SSr₃Te₂ (space group I4/mmm) was studied in PET-MAD-S 1.6 (machine-learned potential) (remark: without LO-TO splitting), where its highest zone-center phonon frequency equals 221 cm-1.
HgMg₂S₂Se (space group R3m) was studied in PET-OMAD-S (machine-learned potential), where its bulk modulus equals 53 GPa.
Within PBEsol, GaLiSe₄Zn₂ (space group I-42m) is found to have a hole mass (harmonic mean over directions) of 0.344 m_e, a shear modulus (Hill average) of 22.86 GPa, a Young's modulus (Hill average) of 59.73 GPa, an elastic constant C11 of 70.25 GPa and an elastic constant C12 of 39.78 GPa.
Within PBEsol, BaCd3Se4 (space group P63/mmc) (remark: without LO-TO splitting) is found to have a highest zone-center phonon frequency of 186 cm-1.
Within SevenNet-l3i5 (machine-learned potential), ordered Mg₀.₆Zn₀.₄S (space group I-4m2) is found to have a formation energy of -1.17 eV/atom.
Within r2SCAN, Ca₃MgO (space group Pm-3m) is found to have an electron-phonon coupling constant λ of 0.193 and an electrons' mean free path at 300 K of 11.42 nm.
half-Heusler PtSbY was studied in PBEsol, where its longitudinal speed of sound in a polycrystal equals 4.331 km/s, its transverse speed of sound in a polycrystal equals 2.345 km/s and its elastic Debye temperature equals 273.2 K. Experimentally, it has a longitudinal speed of sound of 4.409 km/s (polycrystal, 92.4% dense, ultrasonic pulse echo), a transverse speed of sound of 2.512 km/s (polycrystal, 92.4% dense, ultrasonic pulse echo) and a Debye temperature of 283 K (polycrystal, 92.4% dense, from elastic constants, from ultrasonic pulse-echo speeds of sound).
HfSSe (space group P3m1) (pressure: 2 GPa) was studied in GW (G₀W₀@r²SCAN), where its theoretical smallest direct gap equals 1.995 eV.